DFT results

r²SCAN+rVV10 run on RuRh₂Pt (I4̄m2), uniaxially strained by +1.5% along [001] finished: cell volume per atom = 14.0 Å^3/atom
r²SCAN+SOC run on TaNb2Au6 (R-3m), at 2 GPa finished: cell volume per atom = 16.9 Å^3/atom
mBEEF run on alpha-quartz SiO₂, at a pressure of 8 GPa finished: cell volume per atom = 11.2 Å^3/atom; vs observed: SiO2 (P3221) at ambient pressure: volume = 12.55 Å³/atom (diffraction)
SevenNet-l3i5+D3(BJ) (machine-learned potential) run on Rb2KNbO4 (I-42m) finished: cell volume per atom = 23.5 Å^3/atom
r²SCAN+rVV10 run on Ni₅Al₃ (Cmmm), biaxially strained by +2% in the (010) plane finished: cell volume per atom = 11.5 Å^3/atom
Stillinger-Weber (force field) run on ordered HgSe₀.₅Te₀.₅ (I4̄2d) finished: cell volume per atom = 30.8 Å^3/atom
DFT-PBEsol run on MgZn₂SSe₂ (I4̄m2) finished: cell volume per atom = 22.4 Å^3/atom
DFT (r2SCAN) run on PbGe₂ (I4₁/amd) finished: cell volume per atom = 28.7 Å^3/atom
ωB97X run on cubic double perovskite Sr₂AlTaO₆, uniaxially strained by +1.2% along [001] finished: cell volume per atom = 12.0 Å^3/atom
MEAM (force field) run on L12 TiCo₃, biaxially strained by +1.2% in the (110) plane finished: cell volume per atom = 11.9 Å^3/atom; vs observed: unstrained TiCo3 (Pm-3m): volume = 11.80 Å³/atom (diffraction)
PET-MAD-S 1.6+D3(BJ) (machine-learned potential) run on Cd3MgSTe3 (P3m1) finished: cell volume per atom = 31.6 Å^3/atom
mBEEF run on LaInTe₂ (Amm2) finished: cell volume per atom = 31.4 Å^3/atom
SevenNet-l3i5 (machine-learned potential) run on TiNbRu₄Al₂ (Pmm2) finished: cell volume per atom = 14.9 Å^3/atom
mBEEF run on AuSbAs (P3m1) finished: cell volume per atom = 21.3 Å^3/atom
hybrid DFT (HSE06) run on Sc₂IrCu (Fm3̄m), biaxially strained by +1.6% in the (110) plane finished: cell volume per atom = 17.1 Å^3/atom
DFT (r2SCAN) run on GaAl₂NP₂ (Imm2) finished: cell volume per atom = 16.8 Å^3/atom
vdW-DF-cx run on CS₁₄ (R3̄m), at a pressure of 1.5 GPa finished: cell volume per atom = 22.4 Å^3/atom; vs observed: CS14 (R-3m) at ambient pressure: volume = 25.30 Å³/atom (diffraction)
PET-OMat-S (machine-learned potential) run on Bi₂TiO₅ (Cmc2₁) finished: cell volume per atom = 16.1 Å^3/atom
DFT (r2SCAN) run on ordered Cs₂AuP₀.₅As₀.₅ (Amm2) finished: cell volume per atom = 36.1 Å^3/atom
DFT (LDA) run on KMgCuSe₂ (P2/c), at a pressure of 2 GPa finished: cell volume per atom = 22.2 Å^3/atom
EAM (force field) run on Ta₁₀PdPt (C2/m) finished: cell volume per atom = 17.9 Å^3/atom
r²SCAN+rVV10 run on GeSb₂Te₄ (R3m), biaxially strained by -2% in the (0001) plane finished: cell volume per atom = 30.8 Å^3/atom
DFT-PBEsol run on MgCd3S2Te2 (Cm) finished: cell volume per atom = 28.5 Å^3/atom
DFT-PBEsol run on YSc₃S₈ (P1) finished: cell volume per atom = 19.8 Å^3/atom
r²SCAN+D3(BJ) run on ordered W₀.₂₅Mo₀.₇₅Se₂ (P6̄m2) finished: cell volume per atom = 20.5 Å^3/atom
DFT (r2SCAN) run on Na2CuAsS4 (I-42m) finished: cell volume per atom = 22.7 Å^3/atom
hybrid DFT (HSE06) run on Au₂AgAl (P4/mmm) finished: cell volume per atom = 16.8 Å^3/atom
DFT (r2SCAN) run on In2AlGaSe4 (P1) finished: cell volume per atom = 27.9 Å^3/atom
LAK run on Bi2O2S (Fmmm) finished: cell volume per atom = 18.6 Å^3/atom
PET-OMat-S+D3(BJ) (machine-learned potential) run on CaMgAsI (R3̄m) finished: cell volume per atom = 28.7 Å^3/atom
r²SCAN+rVV10 run on HfFe₅ (F4̄3m), at a pressure of 2.5 GPa finished: cell volume per atom = 13.0 Å^3/atom
PET-OMat-S (machine-learned potential) run on ordered Ba₀.₈Sr₀.₂Te (I4/mmm) finished: cell volume per atom = 43.3 Å^3/atom